First-principles data

DFT-PBEsol run on Ni2Zn2Ge (P-3m1) finished: lowest optical phonon at the zone centre (negative if imaginary) = 122.7 cm⁻¹
PET-OMAD-S (machine-learned potential) run on orthorhombic AuTi2W (Ama2, No. 40) finished: lowest optical phonon at the zone centre (negative if imaginary) = 77.99 cm⁻¹
DFT-HSE06 run on Ti2GaN (R3m), on the lattice of Ti2AlN finished: calculated band gap = 0.00 eV
HISS run on CaMgRh2O2 (Fmmm) finished: volume = 14.3 Å³ per atom
LDA (VWN) run on LaPtAs (P63/mmc) (remark: doubtful) finished: density of states within about 0.2 eV of the Fermi level = 0.337 states/eV per atom
PET-OMat-S+D3(BJ) (machine-learned potential) run on trigonal C4HfSiTi2 (P3m1, No. 156), +0.8% biaxial strain parallel to (0001) finished: energy relative to the unstrained cell = 0.729 meV/atom, mean in-plane stress, positive in tension = 1.104 GPa
DFT-HSE06 run on LaIn2Al (P4/mmm) finished: bulk modulus = 58 GPa
PBEsol+SOC run on chalcopyrite AgFeSe2 (I-42d, No. 122) finished: net magnetic moment = 0.00 μB per atom
SevenNet-l3i5 (machine-learned potential) run on cubic Hf3TiZn4 (Im-3m, No. 229) finished: elastic Debye temperature = 218.1 K
DFT-PBEsol run on triclinic O8W3Zr (P1, No. 1) finished: formation energy = -2.11 eV per atom
DFT-r2SCAN run on rhombohedral BeCd2Te8Zn5 (R3m, No. 160) finished: calculated band gap = 1.48 eV
PET-MAD-S 1.6 (machine-learned potential) run on orthorhombic N2TaTi (Pmn21, No. 31) finished: formation energy = -1.26 eV per atom
WC run on Heusler AlCo2Nb finished: density of states within about 0.2 eV of the Fermi level = 0.313 states/eV per atom, mean Fermi velocity = 3.337 10⁵ m/s, spin polarisation near the Fermi level = 71.28 %, largest spin moment on one atom = 1.020 μB [experiment: ordered moment 0.67 μB (for Co)]
DFT-PBEsol run on monoclinic CdCu2GeS3Se (Cm, No. 8) finished: volume = 20.1 Å³ per atom
r²SCAN+D3(BJ) run on Ba3Ca3Sr2Ta4O18 (P-6) finished: highest zone-centre vibration of the computed cell = 841.0 cm⁻¹
DFT-HSE06 run on orthorhombic Ba4Pd4SeTe3 (Imm2, No. 44) finished: volume = 28.4 Å³ per atom
PET-MAD-S 1.6+D3(BJ) (machine-learned potential) run on alpha-HgS, -1.6% biaxial strain parallel to (11-20) finished: energy relative to the unstrained cell = 2.235 meV/atom, mean in-plane stress, positive in tension = -0.974 GPa
DFT-HSE06 run on orthorhombic BaCaSe6 (Amm2, No. 38) finished: volume = 31.6 Å³ per atom
DFT-HSE06 run on cubic AlPd2Zr (Fm-3m, No. 225), at the lattice parameters of ZrPd2In (remark: without LO-TO splitting) finished: highest zone-center phonon frequency = 204 cm⁻¹
DFT (LDA) run on rhombohedral CTa2 (R-3m, No. 166), at the lattice parameters of Hf2C finished: density of states within about 0.2 eV of the Fermi level = 0.641 states/eV per atom, mean Fermi velocity = 2.988 10⁵ m/s
PET-OMAD-S (machine-learned potential) run on trigonal Al4As3In2P3 (P3m1, No. 156), -1% biaxial strain parallel to (0001) finished: energy relative to the unstrained cell = 2.086 meV/atom, mean in-plane stress, positive in tension = -1.466 GPa
DFT-HSE06 run on Y2TaNbO8 (P2) finished: mean distance from Ta to its 6 nearest neighbours = 2.013 Å, mean distance from Nb to its 6 nearest neighbours = 2.016 Å
DFT-r2SCAN run on hexagonal CGaHfNb (P63mc, No. 186) finished: formation energy = -0.77 eV per atom
WC run on tetragonal Al8CoFeHf2 (I4/mmm, No. 139) finished: net magnetic moment = 0.08 μB per atom